Calculated properties

compound & space group & case & functional & remark & result & measured \\
\hline
antiperovskite InLu$_3$N & Pm$\bar{3}$m, #221 & - & DFT (r2SCAN) & - & density 10.75 g/cm³; mean distance to the nearest neighbour 2.521 Å; lattice constant a 4.656 Å; mean distance from the Lu site to its 2 nearest neighbours 2.328 Å & a = 4.671 Å (experimental value quoted from earlier work) \\
AuY$_2$Mg & P4/mmm, #123 & - & hybrid DFT (HSE06) & - & volume 25.0 Å³ per atom & - \\
AgKPo & P4/nmm, #129 & - & PBEsol+D3(BJ)-ATM+SOC & without LO-TO splitting & highest zone-center phonon frequency 137 cm⁻¹ & - \\
AgYSrSeTe$_2$ & Cmcm, #63 & - & hybrid DFT (HSE06) & - & formation energy -1.52 eV per atom & - \\
Au$_3$Sr$_2$Ge & R$\bar{3}$m, #166 & - & hybrid DFT (HSE06) & - & volume 22.9 Å³ per atom & - \\
Al$_3$ZnLa$_2$ & R$\bar{3}$m, #166 & - & DFT-PBEsol & - & elastic constant C33 121.1 GPa; elastic constant C44 41.05 GPa; Poisson's ratio (Hill average) 0.246; longitudinal speed of sound in a polycrystal 4.807 km/s; transverse speed of sound in a polycrystal 2.789 km/s; elastic Debye temperature 332.6 K & - \\
AlZn$_3$ & C2/m, #12 & - & HISS & - & calculated band gap 0.00 eV & - \\
chalcopyrite MgSiP$_2$ & I$\bar{4}$2d, #122 & shear strain of +2.25% between the [100] and [001] directions & AM05 & - & energy relative to the unstrained cell 1.647 meV/atom; shear stress 1.130 GPa & - \\
ZrMoSi & Fmmm & - & vdW-DF3-opt2 & - & formation energy -0.51 eV per atom & - \\
Zn$_5$HgCdS$_7$ & R3m, #160 & - & MACE-MPA-0+D3(BJ) (machine-learned potential) & - & elastic constant C44 19.68 GPa; Poisson's ratio (Hill average) 0.348; longitudinal speed of sound in a polycrystal 4.609 km/s; transverse speed of sound in a polycrystal 2.223 km/s; elastic Debye temperature 269.2 K & - \\
Sr2LuAgF8 & I4/mmm & - & DD-RSH-CAM & - & calculated smallest direct gap 9.050 eV & - \\
ordered In$_{0.5}$Ga$_{0.25}$Al$_{0.25}$P & Pm & - & DFT (r2SCAN) & - & volume 23.0 Å³ per atom & - \\